DFT results

Within r²SCAN, AsHfPd in P-62m, #189 is found to have a net moment of 0.0 μB/atom.
Within a calculation of Ce³⁺'s light (PBEsol ΔSCF and a learned potential's force constants), B₂F₂H₁₀Sr₃ in P2₁/c, #14 is found to have a width of each of Ce³⁺'s two emission bands at 300 K of 386 meV.